DFT results

hybrid DFT (HSE06) run on C9H9BrN2O4 [P-1] finished: calculated band-gap energy = 3.35 eV
DFT (r2SCAN) run on C2 Hf4 O1 [C2/m, #12] finished: calculated band-gap energy = 0.00 eV
GW (G0W0@r²SCAN) run on Ni1 O5 Ti2 [Cmcm, #63] finished: calculated band-gap energy = 2.57 eV
hybrid DFT (HSE06) run on Na2CoAgH6 [P-3m1] finished: calculated band-gap energy = 2.77 eV
hybrid DFT (HSE06) run on Fe1 K3 Se3 [P2₁/c, #14] finished: calculated band-gap energy = 2.44 eV
r²SCAN+rVV10 run on Br6 Ga1 Hg1 Pa1 [P-31c, #163] finished: calculated band-gap energy = 0.82 eV
hybrid DFT (HSE06) run on C₈H₁₂BiCu₂I₅N₄ [P-1, #2] finished: calculated band-gap energy = 3.16 eV
hybrid DFT (HSE06) run on Ge1 In1 Te3 [P2₁/m, #11] finished: calculated band-gap energy = 0.00 eV
hybrid DFT (HSE06) run on Ag2 Br6 Cd1 Cu1 [P1, #1] finished: calculated band-gap energy = 1.18 eV
hybrid DFT (HSE06) run on Cu1 Li1 S4 U1 [Imm2, #44] finished: calculated band-gap energy = 1.31 eV
hybrid DFT (HSE06) run on Sr2NbN3 [C2/c] finished: calculated band-gap energy = 3.36 eV
DFT (r2SCAN) run on Mo1 O3 [Cmcm, #63] finished: calculated band-gap energy = 1.87 eV; vs measured: Mo1 O3 (orthorhombic alpha-Mo1 O3, Pnma): band gap = 3.2 eV
hybrid DFT (HSE06) run on Br6 Cs3 Ti1 [C2/c, #15] finished: calculated band-gap energy = 2.71 eV
GW (G0W0@r²SCAN) run on Co1 F1 O4 S1 [P-1, #2] finished: calculated band-gap energy = 1.92 eV
DFT (r2SCAN) run on B6 Fe3 Sm4 [C2/m, #12] (remark: 4f levels left out) finished: calculated band-gap energy = 0.00 eV
r²SCAN+rVV10 run on Bi2 In1 La6 Te3 [C2/m, #12] finished: calculated band-gap energy = 0.00 eV
hybrid DFT (HSE06) run on B6 Cl1 O10 Rb3 [R3m, #160] finished: calculated band-gap energy = 6.86 eV
hybrid DFT (HSE06) run on Na2Ti3Cl8 [C2/m] finished: calculated band-gap energy = 2.60 eV
hybrid DFT (HSE06) run on Bi1 Cs3 F6 [P2₁/c, #14] finished: calculated band-gap energy = 6.31 eV
hybrid DFT (HSE06) run on Er1 Li4 Se8 Y3 [R-3m, #166] (remark: 4f levels left out) finished: calculated band-gap energy = 2.39 eV
hybrid DFT (HSE06) run on C26H26N2S4 [P1] finished: calculated band-gap energy = 2.12 eV
hybrid DFT (HSE06) run on C₄H₁₂N₂O₈P₂Zn₂ [P-1, #2] finished: calculated band-gap energy = 6.17 eV
DFT (r2SCAN) run on Cu3 Ga1 Y2 [Imm2, #44] finished: calculated band-gap energy = 0.00 eV
hybrid DFT (HSE06) run on Br1 Mn1 S2 Sb1 [C2/m, #12] finished: calculated band-gap energy = 2.26 eV
r²SCAN+rVV10 run on C₃₂H₁₈F₂₀O₆U [P-1, #2] finished: calculated band-gap energy = 1.03 eV
r²SCAN+rVV10 run on C1 Cl2 Dy1 Gd1 [P3m1, #156] (remark: 4f levels left out) finished: calculated band-gap energy = 0.82 eV
DFT (r2SCAN) run on Fe2 Ra1 S3 [Amm2, #38] finished: calculated band-gap energy = 1.13 eV
hybrid DFT (HSE06) run on C₁₂H₁₀CoN₄O₆V₂ [P-1, #2] finished: calculated band-gap energy = 3.09 eV
DFT (r2SCAN) run on Ba2 Ir1 Rh1 Sn4 [Amm2, #38] finished: calculated band-gap energy = 0.00 eV
hybrid DFT (HSE06) run on Mn2 O12 P3 Sn1 [R-3c, #167] finished: calculated band-gap energy = 0.00 eV
hybrid DFT (HSE06) run on La4 Pd1 Te3 [P2/c, #13] finished: calculated band-gap energy = 0.00 eV
hybrid DFT (HSE06) run on ordered AgTe₀.₅S₀.₅ [P1, #1] finished: calculated band-gap energy = 1.08 eV